Simulation summary

formula & symmetry & system & functional & result & measured \\
\hline
InAlAsSb & P3m1, no. 156 & +0.75% biaxial strain in the (10-10) plane & PBEsol & elastic strain energy 0.975 meV atom⁻¹; mean in-plane stress σ∥ (positive = tensile) 0.750 GPa & - \\
MnFeCo6 & P4/mmm, no. 123 & - & PW91 & net magnetization 1.62 Bohr magnetons per atom & - \\
ordered Ga0.5Al1.5O3 & R3, no. 146 & -3% uniaxial strain along [0001] & GW (G0W0@PBE) & theoretical direct band gap 6.938 eV & Ga0.5Al1.5O3 (alloy, R-3c): band gap 7.88 eV (film, XPS energy-loss onset) \\
L12 Pt3Sn & Pm-3m, no. 221 & - & LAK & average volume per atom 17.0 Å3/atom & volume 16.00 Å³/atom (diffraction) \\